DFT results

CdSb-type ZnAs (temperature: 300, grain: 1) was studied in DFT-r2SCAN, where its lattice thermal conductivity in its best direction at 300 K by the Boltzmann equation in r2SCAN equals 3.55 W/(m K), its mean lattice thermal conductivity with one isotope of each element at 300 K by the Boltzmann equation in r2SCAN equals 3.31 W/(m K), its share of the heat-carrying phonons' scattering that is by four-phonon collisions at 300 K by the Boltzmann equation in r2SCAN equals 8.5 %, its free path beyond which half of the heat is carried at 300 K by the Boltzmann equation in r2SCAN equals 86.8 nm, its lattice thermal conductivity along a at 300 K by the Boltzmann equation in r2SCAN equals 2.85 W/(m K) and its lattice thermal conductivity along b at 300 K by the Boltzmann equation in r2SCAN equals 3.55 W/(m K). Experimentally, it has a thermal conductivity of 2 W/(m K) (295 K, total conductivity measured at 2-400 K).

Within DFT-r2SCAN, SnBe2GeAs4 (I-4) is found to have a lattice thermal conductivity in its best direction at 300 K by the Boltzmann equation in r2SCAN of 31.72 W/(m K).

Within DFT-r2SCAN, Cd3MgS4 (P-43m) (temperature: 300) is found to have a lattice thermal conductivity in its best direction at 300 K by the Boltzmann equation in r2SCAN of 8.94 W/(m K), a mean lattice thermal conductivity with one isotope of each element at 300 K by the Boltzmann equation in r2SCAN of 9.26 W/(m K), a share of the heat-carrying phonons' scattering that is by four-phonon collisions at 300 K by the Boltzmann equation in r2SCAN of 23.7 %, a free path beyond which half of the heat is carried at 300 K by the Boltzmann equation in r2SCAN of 170.0 nm, a lattice thermal conductivity along a at 300 K by the Boltzmann equation in r2SCAN of 8.94 W/(m K) and a lattice thermal conductivity along b at 300 K by the Boltzmann equation in r2SCAN of 8.94 W/(m K).

Nd2Te4O11 (C2/c) was studied in DFT-r2SCAN, where its lattice thermal conductivity in its best direction at 300 K by the Boltzmann equation in r2SCAN equals 2.93 W/(m K).

Within DFT-r2SCAN, Sc2SrS4 (Pnma) is found to have a lattice thermal conductivity in its best direction at 300 K by the Boltzmann equation in r2SCAN of 5.90 W/(m K) and a rise in the lattice thermal conductivity in r2SCAN at 300 K with one isotope of each element of 0.72 %.

Within DFT-r2SCAN, InLiF4 (Pbcn) is found to have a lattice thermal conductivity in its best direction at 300 K by the Boltzmann equation in r2SCAN of 4.24 W/(m K).

chalcopyrite CuGaTe2 (I-42d) (temperature: 300) was studied in DFT-r2SCAN, where its lattice thermal conductivity in its best direction at 300 K by the Boltzmann equation in r2SCAN equals 11.79 W/(m K), its mean lattice thermal conductivity with one isotope of each element at 300 K by the Boltzmann equation in r2SCAN equals 12.00 W/(m K), its share of the heat-carrying phonons' scattering that is by four-phonon collisions at 300 K by the Boltzmann equation in r2SCAN equals 15.5 %, its free path beyond which half of the heat is carried at 300 K by the Boltzmann equation in r2SCAN equals 172.0 nm, its lattice thermal conductivity along a at 300 K by the Boltzmann equation in r2SCAN equals 11.74 W/(m K) and its lattice thermal conductivity along b at 300 K by the Boltzmann equation in r2SCAN equals 11.74 W/(m K). In experiments on it, the thermal conductivity is 8 W/(m K) (polycrystal, 295 K, laser flash with Dulong-Petit heat capacity).

Sn2Zn2Sb3P (C2) was studied in DFT-r2SCAN, where its lattice thermal conductivity in its best direction at 300 K by the Boltzmann equation in r2SCAN equals 10.76 W/(m K).